Computed values

compound	symmetry	case	method	remark	result	observed
CsPrPt$_2$	R-3m	-	r2SCAN meta-GGA	-	ρ 8.61 g/cm^3; energy relative to competing phases 320 meV per atom	-
HfO$_3$Rb$_2$	Cmcm	-	HSE06 hybrid DFT	-	calculated band gap 5.16 eV	-
Li2CoAlO4	R-3m	-	r2SCAN meta-GGA	-	average volume per atom 8.0 Å³ per atom	-
B$_2$CNi$_2$U	I4/mmm	-	r2SCAN meta-GGA	-	average volume per atom 10.8 Å³ per atom	-
F$_6$KP	R-3	-	r2SCAN meta-GGA	-	formation energy from the elements -3.02 eV per atom	F6KP (phase not stated): formation enthalpy = -2350.6 kJ/mol
N$_3$NbTa$_2$	P-62m	-	r2SCAN meta-GGA	-	B$_0$ 323 GPa	-
BaLiPrTe$_3$	Cmcm	-	GGA-PBE	4f levels left out	calculated smallest direct band-gap energy E$_g$,dir 1.10 eV	-
SrNiSi2O6	I4/m	-	r2SCAN+U	-	ρ 3.81 g/cm^3; energy relative to competing phases 108 meV per atom	-
Pd$_2$RhV	Cmcm	-	r2SCAN meta-GGA	-	magnetic moment per atom 0.06 Bohr magnetons per atom	-
Ba(OH)2·H2O	Pnn2	-	r2SCAN+rVV10	-	magnetic moment per atom 0.00 Bohr magnetons per atom	-
Cs$_2$F$_6$LiLu	Fm-3m	-	r2SCAN0	-	calculated smallest direct band-gap energy E$_g$,dir 10.76 eV; ρ 5.62 g/cm^3; energy relative to competing phases 33 meV per atom	-
Al$_2$Ga$_2$Sr$_3$	Immm	-	r2SCAN meta-GGA	-	magnetic moment per atom 0.00 Bohr magnetons per atom	-
α-Fe2O3	R-3c	-	HSE06+D3	-	average volume per atom 9.9 Å³ per atom	volume = 10.06 Å³/atom (diffraction)
Ce$_2$H$_2$N$_2$Pd	I4/mmm	-	r2SCAN meta-GGA	-	rigidity modulus 41 GPa; modulus of elasticity in tension 108 GPa	-
AgCrS2	R-3m	-	r2SCAN meta-GGA	-	ρ 4.75 g/cm^3; energy relative to competing phases -46 meV per atom; cohesive energy per atom 3.81 eV per atom	-
(PH4)(HF2)	P-421m	-	r2SCAN meta-GGA	-	formation energy from the elements -0.85 eV per atom	-
Cl$_6$MnPb	R-3	-	r2SCAN+U	-	magnetic moment per atom 0.00 Bohr magnetons per atom	-
AgBaMg$_2$	Cmcm	-	GGA-PBE	-	magnetic moment per atom 0.00 Bohr magnetons per atom	-
Co$_2$NbSi	Fm-3m	-	r2SCAN meta-GGA	-	max. atomic moment 1.41 Bohr magnetons; magnetization 0.68 T; Fermi-level spin polarization magnitude 80 %; energetic preference for ferromagnetism over the lowest-lying alternative ordering 79.1 meV per magnetic atom	-
BaF$_5$Fe	Cm	-	r2SCAN meta-GGA	-	max. atomic moment 3.92 Bohr magnetons; magnetization 0.00 T; energetic preference for ferromagnetism over the lowest-lying alternative ordering -29.9 meV per magnetic atom	-
GeS$_2$Sn	Pmc2$_1$	-	optB86b-vdW	-	calculated difference between the minimum direct gap and the fundamental band gap of the freestanding monolayer 0.26 eV; depth of the highest occupied state below the vacuum level in an isolated layer 5.29 eV; vacuum level offset ΔE$_{vac}$ between the two sides of an isolated layer 0.35 eV; calculated bandgap difference ΔE$_g$ (isolated layer minus bulk crystal) 1.60 eV; areal magnetization of an isolated monolayer 0 μB per nm²	-
CsFeO2	P63mc	-	r2SCAN+U	-	calculated band gap 3.59 eV	-
F$_{13}$Na$_2$Rh$_2$	P1	-	r2SCAN meta-GGA	-	magnetic moment per atom 0.05 Bohr magnetons per atom	-
Cl$_4$Te$_3$Zr$_2$	Cm	-	r2SCAN+rVV10	-	ρ 4.28 g/cm^3; energy relative to competing phases 143 meV per atom; cohesive energy per atom 4.17 eV per atom	-
Fe2Co	I4/mmm	transition: Curie	PBE force theorem, mean field	-	mean-field T$_C$ from force-theorem exchange parameters 2255 K	-
Zn2P2Se6	P-1	-	HSE06 hybrid DFT	-	calculated smallest direct band-gap energy E$_g$,dir 2.85 eV	-
Na$_2$O$_5$SiZr	P4/nmm	-	r2SCAN meta-GGA	-	formation energy from the elements -2.94 eV per atom	-
double perovskite Ca$_2$InO$_6$Ta	-	-	HSE06 hybrid DFT	-	calculated band gap 5.69 eV	-
HfNi	Fd-3m	-	r2SCAN meta-GGA	-	average volume per atom 14.9 Å³ per atom	-
Sc2Co3Ni	R-3m	-	r2SCAN meta-GGA	-	formation energy from the elements -0.34 eV per atom	-
Ag$_3$Sb	Pmmn	-	r2SCAN meta-GGA	-	magnetic moment per atom 0.00 Bohr magnetons per atom	-
F$_6$LiP	R-3	-	an optimally tuned hybrid (PBE-based)	-	calculated difference between the minimum direct gap and the fundamental gap with the optimally tuned hybrid functional 0.00 eV; tuned short-range Fock exchange fraction α 49.0 %; spread of the Wannier function used for tuning 2.25 Å²	-